DFT results

r²SCAN run on rock-salt NaF [Fm-3m] finished: volume = 12.1 Å³ per atom; vs measured: volume = 12.44 Å³/atom (303 K, diffraction)
r²SCAN+rVV10 run on BiIn2Te(0001) [P-3m1] finished: work function = 4.64 eV
r²SCAN+rVV10 run on SbTe2 [P-3m1] finished: exfoliation energy = 23.9 meV/Å², exfoliation energy without the dispersion term = 6.2 meV/Å²
r²SCAN+U run on CaFeO(AsO4) [P212121] finished: magnetic moment = 0.00 μB per atom
r²SCAN run on Ba3Ir2O9 [R-3m], (10-17) surface finished: surface energy = 0.69 J/m²
r²SCAN run on TlLa3 [Pm-3m] (remark: the magnetic order is undecided) finished: magnetic moment = 0.27 μB per atom
r²SCAN+rVV10 run on Li2TaO3 [Immm] finished: magnetic moment = 0.00 μB per atom
r²SCAN+rVV10 run on UBr3F [C2/m] finished: bulk modulus = 14 GPa
r²SCAN run on V2Y2O7 [Fd-3m] finished: formation energy = -3.25 eV per atom
r²SCAN run on Ir3Ba4O10 [P21/c] finished: bulk modulus = 111 GPa
r²SCAN run on Al6Tc [Cmcm] finished: shear modulus = 73.6 GPa, Young's modulus = 183 GPa
r²SCAN run on PdCu3Ga8 [P4/mmm], interstitial N finished: binding energy of one added N atom = -1.54 eV, volume that one added N atom takes up = 14.9 Å³, change of the cell's net moment with one N atom added = 0.00 μB
HSE06 run on MgCa3O4 [Pm-3m] finished: calculated least direct gap = 5.02 eV
r²SCAN run on Fe2Mn3Ge3 [P63/mcm], He at an interstitial site finished: binding energy of one added He atom = -2.57 eV, volume that one added He atom takes up = 12.9 Å³, change of the cell's net moment with one He atom added = 1.29 μB
r²SCAN+rVV10 run on Au2Sb3 [R-3m], (10-17) surface (remark: perhaps lowered by a distortion) finished: surface energy = 0.70 J/m²
r²SCAN run on SnZr5Sb3(11-20) [P63/mcm] finished: work function = 3.74 eV
r²SCAN run on Mo2Nb6Hf [C2/m] finished: magnetic moment = 0.00 μB per atom
HSE06 run on MoY2O6 [C2/c] finished: calculated band gap = 3.65 eV
HSE06, as a correction to r²SCAN+rVV10 run on CoSbSe(100) [P213] finished: ionisation energy by HSE06 = 5.45 eV, electron affinity by HSE06 = 4.25 eV
r²SCAN+U run on FeO [C2/c], (10-1) surface finished: adsorption energy of H2O on a metal or metalloid ion = -0.49 eV, adsorption energy of NH3 on a metal or metalloid ion = -0.55 eV, adsorption energy of H2O on a metal or metalloid ion less that of NH3 = 0.07 eV
HSE06 with spin-orbit coupling run on Sr2Bi2Te5 [P-3m1] finished: band gap by HSE06 with spin-orbit coupling = 0.05 eV, inversion energy by HSE06 (negative if inverted) = -0.10 eV
r²SCAN run on TaRu5Si4 [R-3m] finished: formation energy = -0.58 eV per atom
r²SCAN run on FeMn2Ge3 [Cmmm] finished: magnetic moment = 1.03 μB per atom
r²SCAN+rVV10 run on Zr2CSe MAX phase(10-12) finished: surface energy = 2.10 J/m²